Simulation summary

SnSeTe (P6̄m2) by PET-OMat-S (machine-learned potential) (remark: doubtful: it includes the strain energy of another functional's geometry) => energy of formation -0.06 eV per atom
alpha-nickel molybdate by PBE+U => lattice constant a 9.687 Å, lattice constant b 8.851 Å, lattice constant c 7.756 Å, β of the conventional cell 114.1 ° [observed: a = 9.566, b = 8.734, c = 7.649 Å (single crystal, 298 K, X-ray diffraction, on the paper's own axes)]
ordered Si₀.₅Ge₀.₅ (P6̄m2), +0.8% uniaxial strain along [11-20] by HSEsol => computed smallest direct gap 0.686 eV
CSi₁₁ (R3) by r2SCAN meta-GGA => volume 18.1 Å³ per atom